First-principles data

| compound | space group | system | experiment | method | remark | result |
|---|---|---|---|---|---|---|
| Hf3FeIr2 | P4/mmm, No. 123 | -2.4% equibiaxial strain in (001) | - | PBEsol+SOC | doubtful | N(E) within ~0.2 eV of EF 0.856 states/eV per atom |
| In2Ga3P4As | Cm, No. 8 | pressure: 6 GPa | - | PBEsol | - | harmonic mean of the directional hole effective masses 0.196 m_e |
| alpha-Al4SiC4 | - | uniaxial [0001] strain of +1% | unstrained Al4SiC4 (P63mc): volume = 11.20 Å³/atom (298 K, diffraction) | SevenNet-l3i5 (machine-learned potential) | - | mean atomic volume 12 Å³ per atom |
| ReWS3Se | P3m1, No. 156 | - | - | LAK | doubtful: it includes the strain energy of another functional's geometry | heat of formation -0.5 eV atom⁻¹ |
| TaO2 | I41/a | +4.5% shear strain between [110] and [001] | - | MACE-MPA-0 (machine-learned potential) | - | lowest q = 0 optical phonon frequency ν_opt (minus sign if imaginary) 53.37 1/cm |
| Ge3Si4C5 | P3m1, No. 156 | - | - | LAK | - | N(E) within ~0.4 eV of EF 0.151 states/eV per atom |
| BaCaIr3Rh | R-3m, No. 166 | - | - | PBEsol | - | N(E) within ~0.4 eV of EF 1.081 states/eV per atom |
| TiCo7 | P-6m2 | - | - | PBEsol | doubtful | C13 134.9 GPa; C33 416.8 GPa; C44 93.27 GPa; maximum local spin moment 1.452 μ_B; Poisson's ratio (Voigt–Reuss–Hill average) 0.317; vL (polycrystal) 6.340 km/s |
| CaPdAl2Ge | I4mm, No. 107 | - | - | optB88-vdW | - | mean atomic volume 19 Å³ per atom |
| NbMnGa | P63/mmc, No. 194 | - | - | r2SCAN | - | N(E) within ~0.2 eV of EF 0.537 states/eV per atom; maximum local spin moment 3.484 μ_B |
| elpasolite Cs2NaSmCl6 | - | pressure: 2 GPa | - | r2SCAN | - | mean atomic volume 29 Å³ per atom |
| Ti3Au5 | P4/mmm, No. 123 | - | - | r2SCAN | - | a 3.429 Å; lattice constant c 11.56 Å; theoretical density 13.78 g/cm3; mean nearest-neighbor separation 2.805 Å |
| Zn6TiO8 | Fm-3m, No. 225 | - | - | r2SCAN | - | heat of formation -1.9 eV atom⁻¹ |
| V2Ag5 | I4/mmm, No. 139 | - | - | MACE-MPA-0 (machine-learned potential) | doubtful: it relaxed to a cell whose proportions differ from the given one's by over 8% | mean atomic volume 17 Å³ per atom |
| LaHgSbS | R-3m | -1.2% biaxial strain in the (0001) plane | - | r2SCAN | - | theoretical electronic band gap 0.0 eV |
| SnSc2Te4 | R3m | - | - | rev-vdW-DF2 | - | mean atomic volume 30 Å³ per atom |
| AlB2-type TiB2 | P6/mmm, No. 191 | - | - | r2SCAN+SOC | - | N(E) within ~0.2 eV of EF 0.134 states/eV per atom |
| Zn2SeO | P-4m2 | - | - | MACE-MPA-0 (machine-learned potential) | - | incompressibility 80 GPa |
| Mg5Lu | P4/mmm | - | - | r2SCAN | - | R at 589 nm 76.78 %; RI at 589 nm 1.974; imaginary part of the refractive index at 589 nm 5.016; RI at 193 nm 0.342; imaginary part of the refractive index at 193 nm 1.454 |
| Co5Ga3 | Cmmm, No. 65 | - | - | LDA | - | theoretical electronic band gap 0.0 eV |
| LiScPb2O6 | R3 | - | - | PBEsol | - | a 5.465 Å; lattice constant c 14.57 Å; theoretical density 7.435 g/cm3; mean nearest-neighbor separation 2.087 Å |
| AgInSn | F-43m, No. 216 | - | - | HSE06 | - | theoretical electronic band gap 0.0 eV |
| NiPdGe2O8 | Imm2 | - | - | PET-MAD-S 1.6 (machine-learned potential) | without LO-TO splitting | highest optical phonon frequency at Γ 815 1/cm |
| CoCu | P-6m2, No. 187 | pressure: 2 GPa | - | LDA | - | magnetization M 0.7 μB/atom |
| KNaPuCl6 | Cm, No. 8 | +2% equibiaxial strain in (001) | - | MACE-MPA-0 (machine-learned potential) | - | mean atomic volume 35 Å³ per atom |
| Sc2O3 | Pbca, No. 61 | +3.6% equibiaxial strain in (100) | - | rigid-ion Morse (force field) | - | energy relative to the unstrained structure 29.92 meV per atom; average in-plane stress (σxx + σyy)/2 (tensile > 0) 10.84 GPa |
| Rh4Zn3Sb | I4/mmm, No. 139 | - | - | PET-MAD-S 1.6 (machine-learned potential) | without LO-TO splitting | highest optical phonon frequency at Γ 221 1/cm |
| BaPbTi2O6 | Pmm2, No. 25 | - | - | HSE06 | - | theoretical minimum direct energy gap 3.406 eV |
| LiCuPb2Cl6 | R3, No. 146 | - | - | SevenNet-l3i5 (machine-learned potential) | without LO-TO splitting | highest optical phonon frequency at Γ 259 1/cm |
| Hf3Br2Cl4 | P3m1 | -2.25% biaxial strain in the (0001) plane | - | PET-OMat-S+D3(BJ) (machine-learned potential) | - | mean atomic volume 21 Å³ per atom |
| C3H5N3O8 | Cmc21, No. 36 | -1% equibiaxial strain in (001) | - | r2SCAN+D3(BJ) | - | energy relative to the unstrained structure 0.237 meV per atom; average in-plane stress (σxx + σyy)/2 (tensile > 0) -0.395 GPa |
| FeMnO3 | P21/m | at 8 GPa | - | HSE06 | - | theoretical electronic band gap 0.6 eV |